Calculated properties

compound & symmetry & case & functional & remark & result & observed \\
\hline
SrGeH6 & Fm-3m, no. 225 & - & HSE06 & - & formation energy 0.07 eV per atom & - \\
MnCu2B4 & Immm, no. 71 & - & GGA-PBEsol & - & density of states within about 0.2 eV of the Fermi level 0.436 states/eV per atom; spin polarisation near the Fermi level -7.49 %; largest spin moment on one atom 1.847 μB; magnetocrystalline anisotropy (positive for an easy axis) 0.022 meV/atom; magnetocrystalline anisotropy per volume (positive for an easy axis) 0.430 MJ/m³; orbital moment of the most magnetic element -0.017 μB & - \\
LiAuSe & Cmcm, no. 63 & - & PET-MAD-S 1.6 (machine-learned potential) & - & lowest optical phonon at the zone centre (negative if imaginary) 48.46 cm⁻¹ & - \\
PbCdSe2 & Pmc21 & - & HSE06 & - & calculated smallest direct gap 2.447 eV; median energy of the optical transitions 5.125 eV & - \\
scheelite-type SrMoO4 & I4_1/a, no. 88 & - & r²SCAN+rVV10 & - & calculated band gap 4.14 eV & - \\
Hf2MnNi3 & R-3m, no. 166 & ++−− spin pattern & LDA & doubtful & energy relative to the parallel start 55.54 meV per Mn atom & - \\
Ag9Li & Pmmm, no. 47 & - & HSE06 & - & formation energy -0.04 eV per atom & - \\
Ta2W3Mo2 & R-3m, no. 166 & - & r²SCAN & - & density of states within about 0.2 eV of the Fermi level 0.388 states/eV per atom & - \\
Mg3Cd2HgSe6 & P3m1, no. 156 & at 2 gigapascals & r²SCAN & - & calculated smallest direct gap 1.235 eV & - \\
Ca4N2BrI & R-3m, no. 166 & - & GGA-PBEsol & without LO-TO splitting & highest zone-center phonon 476 cm⁻¹ & - \\
K2CuAgHf2Se6 & Amm2, no. 38 & in the unit cell of K2CuAgHf2S6 & SCAN & - & calculated band gap 0.43 eV & - \\
ScAgV2O7 & C2, no. 5 & uniaxially strained by -0.8% along [100] & HSE06 & - & calculated band gap 3.46 eV & - \\
TaCoSi & Cmcm & - & PET-OMat-S (machine-learned potential) & - & shear modulus (Hill average) 128.7 GPa; Young's modulus (Hill average) 324.8 GPa; energy relative to the Pnma structure 67.69 meV/atom; Poisson's ratio (Hill average) 0.262; longitudinal speed of sound in a polycrystal 5.989 km/s; transverse speed of sound in a polycrystal 3.401 km/s & - \\
Ta11Cr & Cmmm, no. 65 & - & PET-OMat-S (machine-learned potential) & - & lowest optical phonon at the zone centre (negative if imaginary) 74.76 cm⁻¹ & - \\
La2NiSb & Pnma & - & LDA & doubtful: it includes the strain energy of another functional's geometry & formation energy -0.75 eV per atom & - \\
Rb2K2AuBr2Cl & P2/m, no. 10 & +2.4% biaxial strain parallel to (001) & r²SCAN & - & volume 38.6 Å³ per atom & - \\
Tl2Al3P3S3 & Pmm2, no. 25 & - & r²SCAN & - & formation energy -0.52 eV per atom & - \\
C18H12Cl4 & P-1 & - & rVV10 & doubtful: the cell isn't fully relaxed; without LO-TO splitting & highest zone-center phonon 3136 cm⁻¹ & - \\
C22F14 & C2/m, no. 12 & - & HSE06+D3 & - & calculated smallest direct gap 3.133 eV & C22F14 (P21/c): band gap = 2.5 eV (film, 10 nm) \\
Hg3Cd2S5 & R-3m, no. 166 & - & GGA-PBEsol & - & formation energy -0.23 eV per atom & - \\
TlPbBr3 & R-3c, no. 167 & - & r²SCAN & - & formation energy -1.12 eV per atom & - \\
PbTiAs2O8 & P-3, no. 147 & - & MACE-MPA-0 (machine-learned potential) & - & bulk modulus 44 GPa & - \\
Pt3Si & C2/m & -0.75% biaxial strain in the (001) plane & r²SCAN & - & lattice constant a 7.621 Å; lattice constant b 7.801 Å; lattice constant c 5.397 Å; density 17.19 g/cm³; mean distance to the nearest neighbour 2.381 Å; shortest distance from Pt to its first shell of neighbours 2.340 Å & Pt3Si (C2/m): a = 7.724, b = 7.767, c = 5.39 Å (on the paper's own axes); unstrained Pt3Si (α, low-temperature, GePt3 type, C2/m): density = 17.56 g/cm³ \\
wurtz-stannite Cu2CdSiS4 & - & biaxially strained by +1.5% in the (010) plane, cell otherwise fixed & SevenNet-l3i5 (machine-learned potential) & - & energy relative to the unstrained cell 4.355 meV/atom; mean in-plane stress, positive in tension 2.307 GPa & - \\
C2H7N3O2 & P-1 & - & r²SCAN+D3(BJ) & - & calculated band gap 4.01 eV & - \\
Cd3HgS3Se & P4/mmm & - & TM & - & volume 20.9 Å³ per atom & - \\
K4Au2PBi & Amm2, no. 38 & uniaxially strained by +2% along [100] & HSE06 & - & lattice constant a 6.796 Å; lattice constant b 10.36 Å; lattice constant c 7.534 Å; density 4.950 g/cm³; mean distance to the nearest neighbour 2.952 Å; shortest distance from K to its first shell of neighbours 3.423 Å & - \\
BaLaS2H & P4/nmm & on the lattice of BaLaS2F & GGA-PBEsol & - & density of states within about 0.2 eV of the Fermi level 0.612 states/eV per atom & - \\
Sr2Ag2PSb & P-6m2, no. 187 & - & LDA & doubtful: it includes the strain energy of another functional's geometry & formation energy -0.77 eV per atom & - \\
In2SeS & - & free-standing 2D crystal & HSE06@PBE & doubtful & ionization energy 6.49 eV & - \\
SrPdNiAl5 & Imm2, no. 44 & - & r²SCAN & - & lattice constant a 4.049 Å; lattice constant b 7.234 Å; lattice constant c 9.915 Å; density 4.433 g/cm³; mean distance to the nearest neighbour 2.518 Å & - \\
PtCo2PdNi4 & Pmmm & -0.5% uniaxial strain along [100] & GGA-PBEsol & - & lattice constant a 3.569 Å; lattice constant b 3.616 Å; lattice constant c 7.191 Å; density 11.71 g/cm³; mean distance to the nearest neighbour 2.532 Å; shortest distance from Ni to its first shell of neighbours 2.530 Å & - \\